NbB2 in R-3m, keeping the MoB2 lattice by PBEsol → theoretical band gap 0.00 eV [experimental value: unstrained NbB2 (P6/mmm): band gap = 0 eV (a metal, no gap)]
In2ZnNb3 in P4/mmm, under 6 GPa by r2SCAN → theoretical band gap 0.00 eV
AlAg3La2 in Fmmm, applied [001]–[010] shear of +6.75% by HSE06 → theoretical band gap 0.00 eV
CuIr7 in Fm-3m, -3% biaxial strain in the (001) plane, other dimensions held by HSE06 → theoretical band gap 0.00 eV
cubic GaV4S8, -0.75% biaxial strain parallel to (001) by r2SCAN → theoretical band gap 0.00 eV [experimental value: unstrained GaV4S8 (cubic lacunar spinel, F-43m): band gap = 0.26 eV (single crystal, 300 K, infrared reflectivity)]
rutile GeO2 by r2SCAN → theoretical band gap 2.42 eV [experimental value: optical gap = 5.35 eV (rutile, direct-allowed transition)]
Al3Ga2PdHg3 in P-62m by optB88-vdW → theoretical band gap 0.00 eV
In7P5As2 in I-4m2, +4.5% biaxial strain parallel to (100) by B1WC (remark: doubtful: the k-mesh, or the interpolation on it, may be too coarse) → theoretical band gap 0.28 eV
InAg2AuSc4 in R-3m by LDA → theoretical band gap 0.00 eV
Y4C3 in I-43d, under 1.5 GPa by HSE06 → theoretical band gap 1.09 eV
C2N2Te2 in P2_12_12_1, under 4 GPa by LDA → theoretical band gap 1.67 eV
PbBe3S4 in P-43m by r2SCAN → theoretical band gap 1.16 eV
Sn3Rh7 in C2/m, uniaxial [010] strain of +3% by PBEsol → theoretical band gap 0.00 eV
Re2HfS3Se2Te in Cm by PBE0 (remark: doubtful: the step to a band edge, which was taken from another method's bands, may not hold here) → theoretical band gap 1.53 eV
Hf2NiSi2 in C2/m by HSE12s → theoretical band gap 0.00 eV
γ-Si3N4 in Fd-3m, +3% biaxial strain in the (111) plane, other dimensions held by GFN1-xTB (tight binding) → theoretical band gap 3.79 eV [experimental value: unstrained Si3N4 (Fd-3m): band gap = 5.05 eV]
NbLa2KO6 in R3 by HSE06 → theoretical band gap 5.39 eV
MgGeAl2In2O8 in Cm by HSE06 → theoretical band gap 2.87 eV
Pb3O4 in Pbam, under biaxial strain of +1% in the (001) plane, other dimensions fixed by r2SCAN → theoretical band gap 1.37 eV [experimental value: unstrained Pb3O4 (P42/mbc): band gap = 2.1 eV (diffuse reflectance spectroscopy)]
Ga4Au3NiCa2 in P-4m2, under biaxial strain of +3.6% in the (100) plane, other dimensions fixed by HSE06 → theoretical band gap 0.00 eV
Fe3Co3Ni in I4mm by HSE06 → theoretical band gap 0.00 eV
CuZn3S4 in P-43m, +3% [111] uniaxial strain, lateral dimensions fixed by PBEsol → theoretical band gap 0.00 eV
Co2Se3 in P2_1/m, +1% [001] uniaxial strain, lateral dimensions fixed by vdW-DF2 → theoretical band gap 0.00 eV
SnCdSb2 in Fdd2 by revTPSS → theoretical band gap 0.00 eV
Pb2GeHgTe4 in Cmmm by vdW-DF3-opt2 → theoretical band gap 0.00 eV
HfFr2H6 in P-3m1 by r2SCAN → theoretical band gap 2.47 eV
NbCuO3 in R-3 by EV93 → theoretical band gap 1.18 eV [experimental value: NbCuO3 (C2/m): band gap = 2.0 eV (approximate value)]
rhombohedral Se in R-3, under 1.5 GPa by HSE06+D3 (remark: doubtful: two programs disagree under rev-vdW-DF2) → theoretical band gap 2.09 eV [experimental value: Se (rhombohedral (Se6 rings), R-3) at ambient pressure: band gap = 1.9 eV]
CaSb in P6_3/mmc by r2SCAN → theoretical band gap 0.00 eV
Al5GaInAs7 in R3m by DD-r2SCANH → theoretical band gap 1.71 eV
anatase (TiO2), +2% biaxial strain parallel to (001) by B3LYP → theoretical band gap 3.78 eV [experimental value: unstrained TiO2 (anatase, I41/amd): band gap = 3.2 eV]
Al5GaCo6 in Cmmm, -0.5% biaxial strain parallel to (001) by HISS → theoretical band gap 0.00 eV